Task: estimate the r2SCAN+rVV10 result for TiVS3Se in P3m1 (remark: doubtful: it includes the strain energy of another functional's geometry).
Answer: formation energy per atom -1.15 eV atom⁻¹

Task: estimate the PET-MAD-S 1.6+D3(BJ) (machine-learned potential) result for Sr2InTaN4 in C2/m (remark: without LO-TO splitting).
Answer: highest-frequency Γ mode without LO–TO splitting 657 1/cm

Task: estimate the GW (G₀W₀@PBE) result for zinc-blende Si0.5Ge0.5 in F-43m (biaxially strained by -1.5% in the (001) plane).
Answer: calculated band gap 0.83 eV
When Si0.5Ge0.5 (alloy, amorphous) is measured, the optical gap is 1.43 eV (film, hydrogenated a-Si,Ge:H, about 50 at.% Ge, magnetron sputtered, Tauc plot).

Task: estimate the LDA (VWN) result for an ultrathin sheet of VReS4 (+2% in-plane biaxial strain).
Answer: hole eff. mass (directional harmonic avg.) 1.912 m_e

Task: estimate the DFT (LDA) result for ordered MnZr0.5Ti0.5O3 in R3 (remark: not the ground state).
Answer: maximum spin magnetic moment on a single atom 4.704 μB

Task: estimate the DFT-PBEsol result for ferroelectric orthorhombic HfO2 (remark: without LO-TO splitting).
Answer: highest-frequency Γ mode without LO–TO splitting 736 1/cm
In experiments on HfO2 (P21/c), the highest zone-centre phonon is 773 cm⁻¹ (Raman scattering).

Task: estimate the SevenNet-l3i5 (machine-learned potential) result for Zn4TeO7 in F-43m.
Answer: bulk modulus K 126 GPa

Task: estimate the DFT-PBEsol result for LaAlO3 in Cmcm.
Answer: formation energy per atom -3.37 eV atom⁻¹
Measurements on LaAlO3 (perovskite, R-3c) find a formation enthalpy of -1801.6 kJ/mol (298 K).

Q: What does PBE+D3(BJ) give for AgBiO2 in P4mm?
A: The a-axis lattice constant is 4.072 angstrom, the calculated density is 9.553 g cm⁻³ and the mean nearest-neighbour distance is 2.289 angstrom.

Q: What does r2SCAN+rVV10 give for IrAl2 in I4/mmm?
A: The calculated band gap is 0.00 eV.

Q: What does PET-OMAD-S (machine-learned potential) give for ordered GaP0.25As0.5Sb0.25 in I-42m?
A: The lowest zone-center optical phonon frequency (negative if imaginary) is 74.36 1/cm.

Task: estimate the DFT (r2SCAN) result for CuIn2GeO6 in P-6m2 (remark: doubtful).
Answer: DOS near E_F (about ±0.2 eV) 0.098 states/eV per atom and spin polarization near the Fermi level -36.74 %

Q: What does revTPSS give for ordered Sc0.75Al0.25N in C2/m?
A: The atomic volume is 10.8 Å³/atom.

Q: What does GLLB-SC give for ScAlO3 in R3m?
A: The calculated band gap is 7.28 eV.

Q: What does DFT-PBE give for Cu2NF in P-4m2?
A: The atomic volume is 12.1 Å³/atom.

Task: estimate the DFT-PBE result for ordered Sn0.5Ge1.5SiN4 in Pm (biaxially strained by +0.5% in the (001) plane).
Answer: a-axis lattice constant 8.007 angstrom, b lattice parameter 3.126 angstrom, c 8.070 angstrom, calculated density 4.708 g cm⁻³, mean nearest-neighbour distance 1.819 angstrom and min. N–1NN distance 1.761 angstrom

Task: estimate the hybrid DFT (HSE06) result for LaYO3 in P3m1.
Answer: calculated band gap 5.54 eV

Task: estimate the DFT (r2SCAN) result for ordered In0.5Al0.5N in P3m1.
Answer: a-axis lattice constant 3.318 angstrom, c 16.29 angstrom, calculated density 5.446 g cm⁻³ and mean nearest-neighbour distance 1.976 angstrom

Task: estimate the DFT (r2SCAN) result for SnBi in Pm-3m.
Answer: calculated band gap 0.00 eV

Q: What does DFT-PBE give for MgO in Fm-3m?
A: The formation energy per atom is -2.73 eV atom⁻¹.
When it is measured, the formation enthalpy is -601.7 kJ/mol (NaCl type, 298 K).

Q: What does PET-OMat-S (machine-learned potential) give for CSn3 in P-4m2?
A: The formation energy per atom is 0.59 eV atom⁻¹.

Q: What does BLYP+D3(BJ) give for Sb2Se3 in Pnma (remark: doubtful: it includes the strain energy of another functional's geometry)?
A: The formation energy per atom is -0.28 eV atom⁻¹.
Experiment gives Sb2Se3 (Pnma) a formation enthalpy of -128.7 kJ/mol (298.15 K, weighted average of two determinations, calorimetry).

Task: estimate the rev-vdW-DF2 result for PdTe2 in P-3m1.
Answer: calculated density 8.104 g cm⁻³, mean nearest-neighbour distance 2.726 angstrom, a-axis lattice constant 4.073 angstrom, c 5.157 angstrom and Pd-site bond length averaged over the 6 nearest neighbours 2.726 angstrom
As measured, PdTe2 (P-3m1) has a density of 8.3 g/cm³ (Cd(OH)2 (C6) type, single crystal, X-ray density) and a = 4.037, c = 5.132 Å (merenskyite).

Q: What does DFT-PBE give for NbTi2O6 in P-3m1?
A: The spin polarization near the Fermi level is 93.21 % and the maximum spin magnetic moment on a single atom is 0.264 μB.